Calculated properties

Q: What does r²SCAN+rVV10 give for sodalite-type aluminum orthophosphate [P4̄3n, #218]?
A: The atomic volume is 19.0 A^3/atom.
Experiment gives AlPO4 (P-43n) a volume of 20.21 Å³/atom (20 K, diffraction).

Task: estimate the r²SCAN result for AuBa [Pnma, #62].
Answer: atomic volume 33.5 A^3/atom
In the lab, it shows a volume of 32.83 Å³/atom (diffraction).

Q: What does r²SCAN+rVV10 give for TiGa2 [I41/amd]?
A: The atomic volume is 15.2 A^3/atom.

Task: estimate the r²SCAN result for MgLi₂Sb [F4̄3m, #216].
Answer: atomic volume 20.6 A^3/atom

Task: estimate the r²SCAN result for BaAu2Si2 [I4/mmm].
Answer: atomic volume 22.1 A^3/atom

Task: estimate the r²SCAN result for Ga₂Au₂Sb [I4/mmm, #139].
Answer: atomic volume 19.8 A^3/atom

Task: estimate the r²SCAN result for Tc₂Zr₃Ge₃ [Cmcm, #63].
Answer: atomic volume 17.9 A^3/atom

Task: estimate the r²SCAN+D4 result for CdBi₃O₅I [P1̄, #2].
Answer: atomic volume 19.3 A^3/atom

Q: What does r²SCAN give for La₂NICl₂ [Ima2, #46]?
A: The atomic volume is 27.4 A^3/atom.

Task: estimate the HSE06+D3 result for disilicon hexaiodide [R3̄, #148].
Answer: atomic volume 38.9 A^3/atom
In experiments on SiI3 (R-3), the volume is 40.90 Å³/atom (173 K, diffraction).

Task: estimate the r²SCAN+rVV10 result for ZrHSe [P6̄m2, #187].
Answer: atomic volume 14.2 A^3/atom

Task: estimate the r²SCAN result for zinc-blende aluminium antimonide.
Answer: atomic volume 29.5 A^3/atom
When it is measured, the volume is 28.86 Å³/atom (diffraction).

Q: What does r²SCAN+D4 give for platinum diiodide [Pnma, #62]?
A: The atomic volume is 35.9 A^3/atom.

Q: What does r²SCAN+rVV10 give for MgSrC [Pnma, #62]?
A: The atomic volume is 19.7 A^3/atom.

Task: estimate the r²SCAN result for D019 Mg₀.₂₅Cd₀.₇₅ [P6₃/mmc, #194].
Answer: atomic volume 20.9 A^3/atom
Experimentally, MgCd3 (P63/mmc) has a volume of 21.22 Å³/atom (diffraction).

Q: What does r²SCAN+rVV10 give for antifluorite dimagnesium silicide?
A: The atomic volume is 21.1 A^3/atom.
Experiment gives Mg2Si (Fm-3m) a volume of 21.34 Å³/atom (diffraction).